First-principles data

| Formula | Space group | Case | Theory | Remark | Result | observed |
|---|---|---|---|---|---|---|
| CuAl2-type Ta2Ni | - | (301) surface, no spin | DFT (r2SCAN) | - | electron work function 4.03 eV | - |
| Co5 Ge3 La1 | Cmcm | - | DFT (r2SCAN) | - | ⟨σ_abs⟩/V over the 400–700 nm band for a small sphere in H₂O 17.0 μm² per μm³ | - |
| La5B2N6 | C2/m | - | r²SCAN+rVV10 | - | total magnetic moment per atom 0.00 μB per atom | - |
| layered hexagonal MgMoN2 | - | - | PBEsol, with the gap widened to HSE06's | - | electronic dielectric constant with a scissor shift to the HSE06 band gap 10.6; static permittivity ε_s (HSE06-corrected band gap) 14.7 | - |
| Fe1 Mn3 | Pmmm | - | DFT (r2SCAN) | - | modulus of rigidity (G) 55 GPa; Young's modulus (Y) 135 GPa | - |
| O8 Sr1 Te3 | P4_2/m | - | DFT (r2SCAN) | - | modulus of rigidity (G) 30 GPa; Young's modulus (Y) 81.5 GPa | - |
| Cu3Si | P63/mmc | - | DFT (r2SCAN) | - | modulus of rigidity (G) 62 GPa; Young's modulus (Y) 166 GPa | - |
| Cu2 Ge1 Hg1 Se2 Te2 | C2 | - | r²SCAN+rVV10 | - | phonon mean-free-path at a normalised accumulated thermal conductivity of 0.5 at 300 K (Peierls–Boltzmann equation, r²SCAN) 51.5 nm; r2SCAN BTE 4ph share of heat-carrying phonon scattering at T = 300 K 23.0 % | - |
| Mg1 Te3 Zn2 | Cc | - | perturbation theory (r²SCAN) | - | AMSET input high-frequency relative permittivity 6.7 | - |
| Co4 Fe1 Ni8 | I4/m | - | DFT (r2SCAN) | - | K_0 218 GPa | - |
| MgGa2SnN4 | Pmn21 | - | DFT (r2SCAN) | - | volume per atom 12.6 Å³/atom | - |
| LuMnSi | Pnma | - | r²SCAN+rVV10 | - | formation energy -0.67 eV/atom | - |
| Cr2 S6 Sr3 | R-3c | - | Boltzmann equation in r²SCAN | without scattering by spins | maximum-to-minimum directional phonon thermal conductivity ratio at 300 K from the r²SCAN functional 1.62; r2SCAN phonon thermal conductivity κ_ph in the direction of poorest heat conduction at 300 K 1.82 W/(m·K); mean κ_lat at T = 300 K obtained by solving the phonon Boltzmann equation with r2SCAN force constants 2.20 W/(m·K) | - |
| ordered HgSe0.75S0.25 | P3_221 | - | DFT (r2SCAN) | - | formation energy -0.25 eV/atom | - |
| Na1 O3 | Imm2 | - | r²SCAN+U | - | lowest zone-centre optical mode frequency 145 cm^-1 | - |
| O5 Pa1 Ta1 | C2/c | - | DFT (r2SCAN) | - | calculated energy band gap 3.18 eV | - |
| gamma-In2Se3 | P61 | - | r²SCAN+rVV10 | - | volume per atom 28.9 Å³/atom | volume = 28.22 Å³/atom (diffraction) |
| B2 Os5 Si1 Ta2 | P4/mbm | - | DFT (r2SCAN) | - | formation energy -0.53 eV/atom | - |
| As1 N3 Th3 | R-3 | - | DFT (r2SCAN) | - | clamped-ion dielectric permittivity ε(∞) 8.91; lowest zone-centre optical mode frequency 94 cm^-1; frequency of the highest optical mode at the Γ point (LO–TO splitting included) 583 cm^-1; lowest polar phonon frequency 99 cm^-1; birefringence in the static limit 0.0614 | - |
| Mg1 Ni2 Sb1 | Fm-3m | (110) surface, no spin | r²SCAN+rVV10 | - | γ_surf 1.07 J m-2 | - |
| cubic La2O3 | Ia-3 | - | hybrid DFT (HSE06) | - | calculated min. direct gap 5.10 eV | La2O3 (C-form, Ia-3): optical gap = 5.6 eV (film, onset of strong absorption, UV absorption edge) |
| Al3 Sc2 | Fdd2 | (100) surface | DFT (r2SCAN) | - | γ_surf 1.41 J m-2 | - |
| Hf3 N6 W1 | Cmc2_1 | - | an optimally tuned hybrid (PBE-based, with a spin-orbit correction) | - | calculated lowest direct band gap minus fundamental band gap from the optimally tuned hybrid 0.33 eV | - |
| Ca5 N5 P1 | Pbcm | wavelength: 280, thickness: 2000, diameter: 50, bias: 3, gap: HSE06, bands: semilocal | HSE06, without spin-orbit coupling | - | calculated absorber energy bandgap (E_g) in the photodiode 2.94 eV | - |
| Bi1 Ca2 Mn1 O6 | P2_1/c | - | DFT (r2SCAN) | - | theoretical density 5.97 g/cm^3; energy above the convex hull of competing phases 70 meV per atom; cohesive energy of the solid 4.93 eV/atom; electronic density of states at the Fermi level N(E_F) 0.18 per eV per atom | - |
| Al3 Ge2 Lu3 Pt1 | P-62m | - | r²SCAN+rVV10, for the best-conducting or the mean polarisation | above a zero of ε1 at 0.92 eV that is too damped to count | E_pl of the lowest plasmon mode (best-conducting or average polarization) 16.37 eV | - |
| Ba1 S3 Sn2 | P2_1/m | - | strained cells' stresses (r²SCAN+rVV10) | - | longitudinal modulus used as AMSET input 64 GPa | - |
| Ir1 Ni1 Tb2 | P2_1/m | - | DFT (r2SCAN) | 4f levels left out | calculated energy band gap 0.00 eV | - |
| Pt2 Te3 | R-3m | - | r²SCAN, from the Fermi surface | - | ⟨ω_p⟩ 3.69 eV | - |
| S3 V1 | P2_1/m | - | Boltzmann equation in r²SCAN+rVV10 | - | relative coherence contribution to the lattice thermal conductivity at 300 K (BTE, r2SCAN) 1.80 %; r2SCAN+vdW average phonon linewidth-to-frequency ratio at 300 K 2.0 % | - |
| CaAsP2 | P-1 | - | DFT (r2SCAN) | - | aa component of the lattice thermal conductivity tensor at 300 K (BTE with r2SCAN force constants) 4.94 W/(m·K); lattice contribution to the thermal conductivity along b at 300 K (Boltzmann transport, r2SCAN meta-GGA) 3.05 W/(m·K); lattice thermal conductivity along the c axis at 300 K (BTE, r2SCAN) 4.59 W/(m·K); phonon mean-free-path at a normalised accumulated thermal conductivity of 0.5 at 300 K (Peierls–Boltzmann equation, r²SCAN) 29.1 nm; lattice contribution to the thermal conductivity at 300 K (directional average, single isotope per element, r2SCAN + BTE) 4.12 W/(m·K); r2SCAN BTE 4ph share of heat-carrying phonon scattering at T = 300 K 6.8 % | - |
| Cu2 Ga4 Li1 | P4/mmm | - | DFT (r2SCAN) | - | line resistivity at 8 nm linewidth and 300 K (square cross-section, r2SCAN with any spin-orbit coupling correction) 18.5 uOhm cm; electron Drude lifetime τ_D at T = 300 K from r2SCAN, with spin–orbit correction if any 10.1 fs; Ziman resistivity ρ_e-ph at T = 77 K 1.49 uOhm cm; ħω_p (r2SCAN, incl. any SOC correction) 7.75 eV; temperature coefficient of the phonon-limited resistivity at 300 K (r2SCAN, with any spin-orbit correction) 0.354 % per K; resistivity anisotropy ρ_max/ρ_min (r2SCAN, with any spin-orbit correction) 1.40 | - |